DFT results

| formula | symmetry | case | functional | remark | result | measured |
|---|---|---|---|---|---|---|
| hexagonal ordered Ta0.25Nb0.75N | P-6m2 | Ta_Nb× center (site 2 of 2), cell size N_atoms = 32 | r²SCAN | - | density of electronic states g(E) within roughly 0.4 eV on either side of the Fermi level 0.171 states/eV per atom | - |
| tetragonal ordered Ta0.5Nb0.5Ru | P4/mmm | (1 1 0) surface, 6.5 Å thick layer | PBE | - | specific surface energy 2.36 J/m2 | - |
| alpha-Al2O3 | R-3c | (0001) surface, 8.7 Å thick layer | r²SCAN | - | ionization energy 7.01 eV | - |
| krutaite (CuSe2) | - | (0 0 1) surface, 6.0 Å thick layer | PBEsol | - | specific surface energy 0.27 J/m2 | - |
| tetragonal Fe2Li2PAs | P4mm | Mg_Li center (next to 4 As, 4 Fe and 1 P), doped with 6.25% magnesium | PBE | - | density of electronic states g(E) within roughly 0.4 eV on either side of the Fermi level 0.529 states/eV per atom | - |
| cubic CdRbF3 | Pm-3m | - | RPBE | - | polycrystalline P-wave velocity 3.982 km s⁻¹; transverse elastic wave velocity in the polycrystal 2.021 km s⁻¹; ΘD (elastic) 253.5 K | longitudinal speed of sound 4.387 km/s (perovskite (cubic), 298 K, Hill average from single-crystal constants, ultrasonic pulse), transverse speed of sound 2.274 km/s (perovskite (cubic), 298 K, Hill average from single-crystal constants, ultrasonic pulse), Debye temperature 294.5 K (perovskite (cubic), 298 K, from elastic constants, from room-temperature elastic constants, Hill average) |
| WS2 | - | Va_W× center in a sheet, cell size N_atoms = 36 | PBE | - | ionization energy 5.62 eV | - |
| trigonal YLaO3 | P-3m1 | (11-20) surface, 5.6 Å thick layer | LDA | doubtful: the cell's symmetry or starting geometry may have kept it from a lower structure | specific surface energy 1.44 J/m2 | - |
| rhombohedral ordered Ge0.75Si0.25O2 | R-3 | Sb_Ge center, 1 out of 6 | r²SCAN | doubtful: the moment doesn't fit the electron count, so bands are partly filled on this k-mesh | total magnetization of the cell 0.724 μB; highest spin moment of any atom 0.243 μB | - |
| rhombohedral MoZrLi2O6 | R3 | Co_Li center (3-fold site), 1 out of 8 | AM05 | - | total magnetization of the cell 2 μB; highest spin moment of any atom 2.260 μB | - |
| monoclinic C2Si3 | Cm | B_Si center (site 2 of 6), doped with 16.7% boron | PBEsol+D3(BJ) | doubtful | density of electronic states g(E) within roughly 0.4 eV on either side of the Fermi level 0.143 states/eV per atom | - |
| orthorhombic ordered TiSi0.5Ge0.5 | Pmmm | Ti_Si× center, -1.2% biaxial strain in the (100) plane of the ordered structure, 32-atom supercell | PBE | - | density of electronic states g(E) within roughly 0.4 eV on either side of the Fermi level 0.752 states/eV per atom | - |
| rhombohedral AuPd | R-3m | Va_Au× center, 32-atom cell, Pd-rich growth conditions | LDA | doubtful | ΔEf 1.28 eV | - |
| orthorhombic ordered W0.5Mo0.5Se2 | Pmma | nanosheet, 3-layer slab | HSEsol | - | calculated direct gap Eg,dir 1.773 eV | bulk W0.5Mo0.5Se2 (alloy, P63/mmc): smallest direct gap 1.6 eV (80 K, reflectance) |
| HfTaSi | Amm2 | (010) surface, 5.3 Å film | PBEsol | - | density of electronic states g(E) within roughly 0.2 eV on either side of the Fermi level 0.658 states/eV per atom | - |
| Mg6SiGe2 | Immm | - | MACE-MPA-0+D3(BJ) (machine-learned potential) | - | arithmetic mean of the Voigt and Reuss shear moduli 36.84 GPa; Young's modulus E in the Hill approximation 91.35 GPa; Hill-averaged Poisson ratio 0.240; polycrystalline P-wave velocity 6.142 km s⁻¹; transverse elastic wave velocity in the polycrystal 3.594 km s⁻¹; ΘD (elastic) 432.5 K | - |
| monteponite (CdO) | - | (0 0 1) surface, 4.7 Å thick layer | MACE-MPA-0 (machine-learned potential) | - | specific surface energy 0.54 J/m2 | CdO (Fm-3m): mean surface energy 0.5 J/m² (rough surface enthalpy from heat of dissolution of powder, heat of solution calorimetry) |
| orthorhombic Ta2O5 | Cmmm | (1 1 0) surface, 11.1 Å thick layer | r²SCAN | doubtful: it includes the strain energy of another functional's geometry | specific surface energy 0.74 J/m2 | - |
| chalcopyrite GaAgSe2 | I-42d | (1 1 0) surface, 4.3 Å thick layer | PBE | - | ionization energy 6.00 eV | - |
| tetragonal Fe2BaPAs | I4mm | (1 0 0) surface, 7.7 Å thick layer | PBEsol | doubtful | specific surface energy 1.59 J/m2 | - |
| trigonal Al2Ga4N3P3 | P3m1 | Cd_Ga center (site 1 of 4), 1 out of 12 | PBE+D3(BJ) | doubtful | total magnetization of the cell 0.000 μB; highest spin moment of any atom 0.000 μB | - |
| hcp Pd | - | - | PBE | - | a-axis length 2.768 Å; lattice parameter c 4.633 Å; volumetric mass density 11.49 g cm⁻³; average nearest-neighbor distance ⟨dNN⟩ 2.768 Å; shortest nearest-neighbor distance 2.768 Å | Pd (Fm-3m): density 12.02 g/cm³ (wrought metal) |
| orthorhombic ZnSb | Pbca | (010) surface, 11.7 Å film | PBE | - | ionization energy 4.40 eV | - |
| monoclinic Ag5Mg2 | C2/m | - | MACE-MPA-0 (machine-learned potential) | - | heat of formation -0.18 eV per atom | - |
| beta-Si3N4 | P63/m | (0001) surface, 5.9 Å film | PBE | - | ionization energy 6.14 eV | - |
| trigonal PtK4GeF12 | P-3m1 | Va_K× center (site 2 of 2), cell size N_atoms = 36 | PBEsol | - | total magnetization of the cell 1 μB; highest spin moment of any atom 0.276 μB | - |
| monoclinic GaIn3SeS3 | Pm | - | PBE+D3(BJ) | - | bulk modulus K 29 GPa | - |
| rhombohedral Ni3SO6 | R3 | - | PBE | not the ground state | highest spin moment of any atom 1.579 μB | - |
| rhombohedral PtNi | R-3m | (10-10) surface, 4.6 Å thick layer | PBEsol | - | density of electronic states g(E) within roughly 0.2 eV on either side of the Fermi level 1.751 states/eV per atom; electron spin polarization in an energy window around EF -57.52 %; highest spin moment of any atom 0.910 μB | - |
| CuAu-type BiNa | - | (1 1 0) surface, 4.9 Å thick layer | optB88-vdW | - | E_vac − EF 3.36 eV | - |
| tetragonal ordered SrSe0.5S0.5 | P4/mmm | - | r²SCAN | - | harmonic mean of the directional hole effective masses 0.502 mₑ; ΔH_mix relative to SrSe (Fm-3m) and SrS (Fm-3m) 14.09 meV per atom | - |
| Sc2AlGaO6 | Cm | - | PBE | - | V/N 11.9 Å^3/atom | - |